DFT results

Q: What does r²SCAN give for Heusler Co$_{2}$NiGe (Fm$\bar{3}$m)?
A: The mean density of states in a window of roughly ±0.2 eV centred on E$_{F}$ is 0.743 states/eV per atom, the average band velocity magnitude at E$_{F}$ is 3.223 10⁵ m/s, the spin polarization ratio near the Fermi energy is -52.48 % and the highest spin moment of any atom is 1.423 μB.

Q: What does SCAN give for Ag3In3Bi2 (Pm) (at 6 GPa)?
A: The mean density of states in a window of roughly ±0.2 eV centred on E$_{F}$ is 0.342 states/eV per atom.

Q: What does GGA-PBEsol give for W$_{2}$MoCrN$_{4}$ (P$\bar{3}$m1) (-2% [0001] uniaxial strain) (remark: doubtful: the average over energy may be far from the value at the Fermi level itself, and can even change the other way)?
A: The mean density of states in a window of roughly ±0.2 eV centred on E$_{F}$ is 0.451 states/eV per atom.

Q: What does rSCAN give for CaHfH$_{6}$ (R$\bar{3}$m)?
A: The mean density of states in a window of roughly ±0.2 eV centred on E$_{F}$ is 0.053 states/eV per atom.

Task: estimate the GGA-PBEsol result for rock salt HfC (-3% [001] uniaxial strain).
Answer: mean density of states in a window of roughly ±0.2 eV centred on E$_{F}$ 0.138 states/eV per atom, E$_{strain}$ 19.16 meV/atom and uniaxial tensile stress (negative in compression) -17.60 GPa

Q: What does r²SCAN give for CdSb (P4/mmm) (on the lattice of InSb)?
A: The mean density of states in a window of roughly ±0.2 eV centred on E$_{F}$ is 0.478 states/eV per atom.

Task: estimate the r²SCAN result for CoCuAl$_{2}$ (P4/mmm) (under an applied pressure of 2 GPa).
Answer: mean density of states in a window of roughly ±0.2 eV centred on E$_{F}$ 0.272 states/eV per atom, average band velocity magnitude at E$_{F}$ 7.710 10⁵ m/s, spin polarization ratio near the Fermi energy 1.73 % and highest spin moment of any atom 0.759 μB

Q: What does GGA-PBEsol give for Ta (Fm-3m)?
A: The mean density of states in a window of roughly ±0.2 eV centred on E$_{F}$ is 1.202 states/eV per atom and the average band velocity magnitude at E$_{F}$ is 5.713 10⁵ m/s.

Q: What does GGA-PBE give for MnCoSn$_{2}$O$_{6}$ (R3) (-3.6% equibiaxial strain in (0001), other strain components zero)?
A: The mean density of states in a window of roughly ±0.2 eV centred on E$_{F}$ is 0.572 states/eV per atom, the spin polarization ratio near the Fermi energy is 97.13 % and the highest spin moment of any atom is 4.105 μB.

Q: What does LAK give for TiMoCu (F-43m)?
A: The mean density of states in a window of roughly ±0.2 eV centred on E$_{F}$ is 0.182 states/eV per atom, the average band velocity magnitude at E$_{F}$ is 3.149 10⁵ m/s, the spin polarization ratio near the Fermi energy is 6.73 % and the highest spin moment of any atom is 1.699 μB.

Q: What does GGA-PBEsol give for Cu3Se2 (Cmm2) (-3.6% biaxial strain in the (001) plane, other dimensions held)?
A: The mean density of states in a window of roughly ±0.2 eV centred on E$_{F}$ is 0.769 states/eV per atom.

Task: estimate the r²SCAN result for Ni.
Answer: mean density of states in a window of roughly ±0.2 eV centred on E$_{F}$ 1.260 states/eV per atom, average band velocity magnitude at E$_{F}$ 3.486 10⁵ m/s, spin polarization ratio near the Fermi energy -77.20 % and highest spin moment of any atom 0.829 μB
In the lab, Ni (Fm-3m) shows an ordered moment of 0.6 μB (for Ni, reduced to saturation at 0 K).

Task: estimate the PW91 result for YHfRu2 (P4/mmm) (-3.6% biaxial strain in the (001) plane, other dimensions held).
Answer: mean density of states in a window of roughly ±0.2 eV centred on E$_{F}$ 0.375 states/eV per atom and average band velocity magnitude at E$_{F}$ 7.341 10⁵ m/s

Task: estimate the GGA-PBE result for α-Zr (+0.5% [0001] uniaxial strain).
Answer: mean density of states in a window of roughly ±0.2 eV centred on E$_{F}$ 1.038 states/eV per atom, average band velocity magnitude at E$_{F}$ 2.853 10⁵ m/s, E$_{strain}$ 0.150 meV/atom and uniaxial tensile stress (negative in compression) 0.576 GPa

Q: What does TPSS give for NbMo (Cmmm) ([010]–[100] shear strain: +0.75%)?
A: The mean density of states in a window of roughly ±0.2 eV centred on E$_{F}$ is 0.637 states/eV per atom and the average band velocity magnitude at E$_{F}$ is 7.482 10⁵ m/s.

Task: estimate the GGA-PBEsol result for rock-salt TiN (Fm-3m).
Answer: mean density of states in a window of roughly ±0.2 eV centred on E$_{F}$ 0.401 states/eV per atom, average band velocity magnitude at E$_{F}$ 7.371 10⁵ m/s, VRH shear modulus G 200.1 GPa, E$_{VRH}$ 491.7 GPa, second-order elastic constant C$_{11}$ 642.1 GPa and second-order elastic constant C$_{12}$ 131.6 GPa
Experiment gives it a shear modulus of 210 GPa (polycrystal, 298 K), a Young's modulus of 450 GPa (298 K), a C11 of 625 GPa (cubic) and a C12 of 165 GPa (cubic).

Task: estimate the GGA-PBEsol result for Cr$_{3}$Si (Fm$\bar{3}$m) (remark: doubtful).
Answer: mean density of states in a window of roughly ±0.2 eV centred on E$_{F}$ 0.843 states/eV per atom and spin polarization ratio near the Fermi energy -2.25 %

Task: estimate the rSCAN result for AlB2-type YB$_{2}$ (-0.75% [1$\bar{1}$00] uniaxial strain).
Answer: mean density of states in a window of roughly ±0.2 eV centred on E$_{F}$ 0.286 states/eV per atom, average band velocity magnitude at E$_{F}$ 6.571 10⁵ m/s, E$_{strain}$ 0.809 meV/atom and uniaxial tensile stress (negative in compression) -2.743 GPa

Task: estimate the GGA-PBEsol result for NiCu3 (R-3m) (+2% biaxial strain in the (0001) plane, other dimensions held).
Answer: mean density of states in a window of roughly ±0.2 eV centred on E$_{F}$ 0.530 states/eV per atom, average band velocity magnitude at E$_{F}$ 5.313 10⁵ m/s, E$_{strain}$ 10.66 meV/atom and mean biaxial stress (tension positive) 7.643 GPa

Task: estimate the PBEsol+D3(BJ) result for NaLiTe$_{2}$ (P6$_{3}$/mmc) (+1.5% equibiaxial strain in (0001), other strain components zero) (remark: doubtful).
Answer: mean density of states in a window of roughly ±0.2 eV centred on E$_{F}$ 0.051 states/eV per atom

Q: What does revPBE give for Fe2PtNi (Pmmm)?
A: The mean density of states in a window of roughly ±0.2 eV centred on E$_{F}$ is 0.598 states/eV per atom, the average band velocity magnitude at E$_{F}$ is 4.298 10⁵ m/s, the spin polarization ratio near the Fermi energy is -42.48 % and the highest spin moment of any atom is 2.731 μB.

Task: estimate the r²SCAN result for NaBi$_{3}$ (Pm$\bar{3}$m).
Answer: mean density of states in a window of roughly ±0.2 eV centred on E$_{F}$ 0.546 states/eV per atom

Q: What does PBE+D3(BJ) give for NbMoS$_{4}$ (R3m)?
A: The mean density of states in a window of roughly ±0.2 eV centred on E$_{F}$ is 0.415 states/eV per atom.

Q: What does r²SCAN give for B2 MgSc (+1% [110] uniaxial strain)?
A: The mean density of states in a window of roughly ±0.2 eV centred on E$_{F}$ is 1.074 states/eV per atom, the average band velocity magnitude at E$_{F}$ is 3.557 10⁵ m/s, the E$_{strain}$ is 0.506 meV/atom and the uniaxial tensile stress (negative in compression) is 0.749 GPa.